First-principles data

Zn2NCl [No. 160] (-1% biaxial strain in the (0001) plane) was studied in PBEsol+D3(BJ), where its computed band gap equals 0.00 eV. In experiments on unstrained Zn2NCl (Pna21), the band gap is 3.21 eV.
MoWS4 [No. 164] (+1.5% biaxial strain in the (0001) plane, other dimensions held) was studied in r2SCAN+rVV10, where its computed band gap equals 0.75 eV. When unstrained MoWS4 (alloy, P63/mmc) is measured, the band gap is 1.4 eV (photoluminescence at ambient conditions).
LaScO3 [P2/m] was studied in HSEsol, where its computed band gap equals 4.27 eV. In the lab, LaScO3 (Pnma) shows a band gap of 6.0 eV (onset of optical conductivity).
Within HSE06, Ga2PSb [No. 115] is found to have a computed band gap of 0.88 eV.
Within optB88-vdW, a 2D form of platinum ditelluride (+2% biaxial strain in its plane) is found to have a computed band gap of 0.79 eV.
Within LDA, GaAlAs2 [No. 26] is found to have a computed band gap of 0.98 eV.
cadmium monosulfide [No. 186] (on the lattice of CdSe) was studied in PBE0@PBE, where its computed band gap equals 2.50 eV. Measurements on unstrained CdS (P63mc) find a band gap of 2.4 eV (295 K).
Within HSE06@PBE, Ge2ZnO3 [No. 12] is found to have a computed band gap of 2.85 eV.
Within PBEsol, Mg5Cd2O7 [C2/m] is found to have a computed band gap of 1.59 eV.
cubic double perovskite caesium silver indium bromide was studied in HSE06, where its computed band gap equals 1.36 eV. As measured, it has an optical gap of 2.36 eV (powder, diffuse reflectance).
Within LDA, GaInAl2O6 [No. 164] (+1.6% biaxial strain in the (0001) plane) is found to have a computed band gap of 2.16 eV.
AuGa3In2As6 [No. 156] was studied in PBE, where its computed band gap equals 0.00 eV.